Simulation summary

Lu₆TeSSe in Cm by DFT-PBEsol => calculated density 10.04 g/cm³, average nearest-neighbor distance ⟨d<sub>NN</sub>⟩ 2.819 Å, lattice parameter a 11.95 Å, cell parameter along the b axis 3.748 Å, cell parameter along the c axis 9.543 Å, lattice parameter β (conventional cell) 94.19 °
SnBrI in Pnma, +1.5% biaxial strain in the (001) plane, other dimensions held by DFT (LDA) => electron band mass 0.41 mₑ
Cs<sub>2</sub>TaOI<sub>5</sub> in I4mm, no. 107 by evGW0@PBEsol => computed band gap 3.3 eV
GaS in Fm-3m, no. 225, cell parameters taken from GaSe by DFT-r2SCAN => DOS within ~0.2 eV of E<sub>F</sub> 0.474 states/eV per atom, ⟨v<sub>F</sub>⟩ 7.718 10⁵ m/s, elastic constant C<sub>11</sub> 8.51 GPa, elastic constant C<sub>12</sub> 52.29 GPa, elastic constant C<sub>44</sub> 29.29 GPa
C4H3N3 in Pc by HSE06+D3 => lattice parameter a 5.684 Å, cell parameter along the c axis 10.15 Å, calculated density 1.420 g/cm³, average nearest-neighbor distance ⟨d<sub>NN</sub>⟩ 1.137 Å, lattice parameter β (conventional cell) 97.70 °, shortest H–neighbor distance in the first coordination shell 1.029 Å; vs measured: a = 5.723, b = 3.696, c = 10.244 Å (158 K, on the paper's own axes)
Rb<sub>2</sub>TiCl<sub>5</sub> in P4/mmm, no. 123 by DFT-PBEsol => ΔH<sub>f</sub> -1.9 eV atom⁻¹
CoNb<sub>6</sub> in I4/mmm, no. 139, [001] axis strained uniaxially by +1.5% by GFN1-xTB (tight binding) => energy difference ΔE with respect to the unstrained lattice 1.503 meV atom⁻¹, uniaxial stress (tension positive) 1.257 GPa
V<sub>4</sub>C<sub>2</sub>SnGe in P-6m2, no. 187 by DFT-r2SCAN (remark: doubtful: the average over energy may be far from the value at the Fermi level itself, and can even change the other way) => DOS within ~0.2 eV of E<sub>F</sub> 0.680 states/eV per atom